First-principles data

optB88-vdW predicts that TiCl2 (space group P-3m1) has a calculated energy band gap of 0.00 eV.
GGA-PBE gives Sn2SrNaO6 (space group Cmmm) a calculated energy band gap of 0.00 eV.
GGA-PBEsol predicts that Sn4As3 (space group R-3m) has a ΔE_f of -0.10 eV per atom.
GGA-PBE predicts that NiWSi (space group Amm2) (+3% shear, axes [010] and [100]) has a calculated energy band gap of 0.00 eV.
MACE-MPA-0 (machine-learned potential) gives ilmenite-type MnGeO3 an atomic volume of 11.1 A^3/atom. As measured, MnGeO3 (Pbca) has a volume of 12.20 Å³/atom (diffraction).
GGA-PBEsol gives GaAgOS (space group P3m1) an a-axis length of 3.350 Å, a lattice parameter c of 6.692 Å, a crystallographic density D_x of 5.761 g/cm^3, an average nearest-neighbour interatomic distance of 2.147 Å, a smallest first-neighbour distance of silver of 2.322 Å and a longest Ag bond length in the first coordination shell of 2.487 Å.
GGA-PBE predicts that TiGa2O5 (space group C2/c) (ε_[010] = -0.8%, uniaxial) has a strain-induced change in total energy of 0.480 meV/atom and a uniaxial normal stress (compression negative) of -1.694 GPa.
HSE06@PBE gives alpha-MgCl2 (space group R-3m) (+2.4% biaxial (0001) strain at constant perpendicular cell length) a calculated energy band gap of 6.65 eV. In experiments on unstrained MgCl2 (R-3m), the band gap is 9.2 eV.
r²SCAN gives NbAg3S4 (space group P-43m) a ν_H of 0.301, a longitudinal wave speed c_L in a polycrystal of 3.160 km s⁻¹, a polycrystalline transverse sound velocity of 1.687 km s⁻¹ and a Debye temperature (elastic) of 185.7 K.
r²SCAN predicts that ordered In0.25Al0.75Sb (space group R3m) (remark: without LO-TO splitting) has a highest phonon wavenumber at q = 0 (without LO–TO splitting) of 326 cm^-1.
GGA-PBEsol predicts that Al2Nb3Hf3C4 (space group P3m1) has a DOS near E_F (about ±0.4 eV) of 0.324 states/eV per atom.
rVV10 gives GaB3N2P2 (space group Pmm2) (P = 8 GPa) a longest P bond length in the first coordination shell of 2.040 Å and a ΔV/V_0 of -14.36 %.